r²SCAN run on HgCdTe2 (P-4m2, no. 115), periodic 2/2 multilayer finished: isotropic average of the lattice thermal conductivity tensor at 300 K = 1.204 W/mK, lattice thermal conductivity κ_⊥ (normal to c) at 300 K = 1.288 W/mK, average κ_L at 300 K (isotopically pure) = 1.208 W/mK
AM05 run on PbAg2SrS4 (I-42m, no. 121), under uniaxial strain of +0.75% in the [100] direction finished: density of states within about 0.2 eV of the Fermi energy = 0.578 states/eV per atom
PBEsol run on MoCaO4 (Cmcm, no. 63) finished: cell volume per atom = 14.5 Å³/atom [measured: MoCaO4 (I41/a): volume = 12.98 Å³/atom (diffraction)]
PET-OMat-S (machine-learned potential) run on AlCu2Ta (P4/mmm, no. 123) (remark: without LO-TO splitting) finished: highest optical phonon frequency at Γ = 281 cm⁻¹
EAM (force field) run on Co3WTi4 (P4/mmm, no. 123) finished: incompressibility = 146 GPa
r2SCAN+D4 run on AsOCl (P4/nmm), on the lattice of SbOCl finished: computed E_gap = 1.53 eV
r²SCAN run on MoTa (Fd-3m, no. 227) finished: density of states within about 0.2 eV of the Fermi energy = 0.699 states/eV per atom, ⟨v_F⟩ = 6.832 10⁵ m/s, Drude plasma energy ħω_p averaged over directions = 7.953 eV, (ρλ)_avg over directions = 6.393 10⁻¹⁶ Ω m²
LDA run on Zn4SSe3 (Cm, no. 8) finished: computed minimum direct band gap = 1.171 eV